Simulation summary

compound, symmetry, system, theory, remark, result, experimental value
AgAl2Te3I, Cm, -, HSE06, -, theoretical band gap 2.1 eV, -
ZrSnS3Te, P3m1, -, HSE06+D3(BJ), -, formation energy -1.1 eV per atom, -
ZnHfF6, "R-3, rhombohedral", -, PBEsol, -, shear modulus (Hill average) 13.63 GPa; Young's modulus (Hill average) 23.76 GPa; elastic constant C11 28.62 GPa; elastic constant C12 -21.35 GPa; elastic constant C13 3.42 GPa, -
B1 CrC, -, -, r2SCAN, -, density 6.000 g/cm³; mean distance to the nearest neighbour 2.069 Å; lattice constant a 4.138 Å; mean distance from the Cr site to its 6 nearest neighbours 2.069 Å, a = 4.03 Å (NaCl type)
Ba2SH2, "P-3m1, trigonal", at 4.5 GPa, DD-r2SCANH, -, theoretical band gap 3.9 eV, -
Sr3Ca3SnS8, "R-3m, rhombohedral", -, r2SCAN+D3(BJ)-ATM, -, hole mass (harmonic mean over directions) 0.625 m_e, -
TaIrRhZn, "I-4m2, tetragonal", -, HSE06, -, formation energy -0.8 eV per atom, -
Ti2WGe2Si4, "C222, orthorhombic", -, r2SCAN+SOC, doubtful: it includes the strain energy of another functional's geometry, formation energy -0.3 eV per atom, -
KAuCl2, "R-3m, rhombohedral", -, r2SCAN, without LO-TO splitting, highest zone-center phonon frequency 337 cm⁻¹, -
Zr2Al, "I4/mcm, tetragonal", "+4.5% uniaxial deformation along [100], cell otherwise fixed", MACE-MPA-0 (machine-learned potential), -, "energy relative to the unstrained cell 15.10 meV/atom; uniaxial stress, positive in tension 5.085 GPa", -
Mg3Hg4S5Se2, "R3m, rhombohedral", -, HSEsol, -, volume 25 Å³ per atom, -
CdSnSb2, I-42d, -, r2SCAN, -, volume 35 Å³ per atom, -
Y6InAgZn4, I4/mmm, -, LDA, doubtful: it includes the strain energy of another functional's geometry, formation energy -0.4 eV per atom, -
Na2BeGeSe3S, "P1, triclinic", -, PBEsol, -, volume 23 Å³ per atom, -
hexagonal CdTe, -, at 2 GPa, Stillinger-Weber (force field), -, volume 32 Å³ per atom, CdTe (F-43m) at ambient pressure: volume 34.01 Å³/atom (diffraction)
Ag2CdGeSe3Te, Cm, +1.6% biaxial strain in the (010) plane, vdW-DF2, doubtful: the gap is so narrow that the bands may be crossed or inverted, theoretical band gap 0.0 eV, -
La2Co2GeSi, "P4mm, tetragonal", -, PBEsol+SOC, -, net magnetic moment 0.1 μB per atom, -
ZrVO4, "Pc, monoclinic", -, TASK, -, net magnetic moment 0.2 μB per atom, -
Mg4AgPt3Sb4, "P-43m, cubic", -, r2SCAN, -, formation energy -0.7 eV per atom, -
Li4BaP2, "R-3m, rhombohedral", with the lattice vectors of Li4BaAs2, r2SCAN, -, theoretical band gap 1.1 eV, -
Zr2N, "P42/mnm, tetragonal", -, SG4, -, volume 16 Å³ per atom, -
KSrRhH6, "F-43m, cubic", biaxially strained by +1% in the (110) plane, r2SCAN+D3(BJ)-ATM, -, "energy relative to the unstrained cell 0.570 meV/atom; mean in-plane stress, positive in tension 0.716 GPa", -
ordered Zn0.5Hg0.5Se, "P3m1, trigonal", -, Stillinger-Weber (force field), without LO-TO splitting, highest zone-center phonon frequency 321 cm⁻¹, -
SrScAgSe3, "Cmcm, orthorhombic", -, r2SCAN, -, formation energy -1.6 eV per atom, -